Calculated properties

[DFT (r2SCAN)] CaRuO3 [I4/mcm]: ΔEf = -2.06 eV atom⁻¹
[PBEsol+D3(BJ)] 10H-ZnS, pressurized to 1.5 GPa: calculated direct band gap = 2.276 eV [measured: ZnS (sphalerite, F-43m) at ambient pressure: band gap = 3.6 eV]
[PET-OMat-S+D3(BJ) (machine-learned potential)] SnPtS4 [#156]: C44 = 13.45 GPa, Poisson's ratio from the Hill-averaged bulk and shear moduli = 0.246
[hybrid DFT (HSE06)] Al2PCl [#156]: calculated direct band gap = 1.523 eV
[DFT (r2SCAN)] PtZnSi [#216]: theoretical density = 9.773 g cm⁻³, mean nearest-neighbor separation = 2.516 Å, length of lattice vector a = 5.810 Å, average Zn-site bond length (4 nearest neighbors) = 2.516 Å
[DFT (PBEsol)] cubic Rb3Bi [#225]: theoretical density = 4.364 g cm⁻³, mean nearest-neighbor separation = 3.860 Å, length of lattice vector a = 8.914 Å, average Rb-site bond length (8 nearest neighbors) = 3.860 Å [measured: density = 4.27 g/cm³ (cubic, X-ray density), a = 8.98 Å (powder, X-ray diffraction)]
[PET-OMat-S (machine-learned potential)] wurtzite CdO [P63mc], +2% biaxial strain in the (11-20) plane: volume per atom = 17.3 A^3/atom [measured: unstrained CdO (Fm-3m): volume = 12.95 Å³/atom (diffraction)]
[DFT (PBE)] CaCu5-type LaCo5, pressurized to 12 GPa: magnetic moment per atom = 1.12 μB per atom [measured: LaCo5 (CaCu5 type, P6/mmm) at ambient pressure: saturation moment per atom = 1.18 μB (4.2 K)]
[DFT (PBEsol)] MgAl2ZrO6 [#123] (remark: doubtful): electron effective mass = 0.66 m_e
[DFT (PBEsol)] Zr3TiO8 [I-42m]: volume per atom = 10.9 A^3/atom
[PBE+D4] HgMg2Te3 [#156]: calculated direct band gap = 0.621 eV
[SevenNet-l3i5 (machine-learned potential)] NiSe [#129] (remark: doubtful: it includes the strain energy of another functional's geometry): ΔEf = -0.23 eV atom⁻¹ [measured: NiSe (phase not stated): formation enthalpy = -74.9 kJ/mol (298 K)]